Fe3Co3Si4 (C2/m) was studied in r2SCAN, where its energy of formation equals -0.34 eV/atom.
Within r2SCAN, Cs2CdIBr3 (Cc) is found to have an energy of formation of -1.57 eV/atom.
CsCrF4 (P-62m) was studied in r2SCAN+U, where its volume equals 17.3 Å³/atom. Measurements on it find a volume of 17.28 Å³/atom (293 K, diffraction).
Within a learned potential, on a structure that the potential relaxed and DFT didn't, Sc7P9 (Fm-3m) is found to have a volume by a learned potential, on a structure that it relaxed and DFT didn't of 18.20 Å³ per atom, a formation energy by a learned potential, on a structure that it relaxed and DFT didn't of -1.311 eV per atom and an energy above rivals by a learned potential, on a structure that it relaxed and DFT didn't of 120 meV per atom.
Within r2SCAN, Ba2NiSnO6 (Fm-3m) is found to have a net moment of 0.40 μB/atom.
Within PBE, Rb2CuMnO4 (I-4) is found to have an energy of formation of -1.41 eV/atom.
NaIn5Se4S4 (F-43m) was studied in r2SCAN+rVV10, where its volume equals 25.2 Å³/atom.
ThI3F (C2/m) was studied in rev-vdW-DF2, where its density equals 5.90 g/cm³.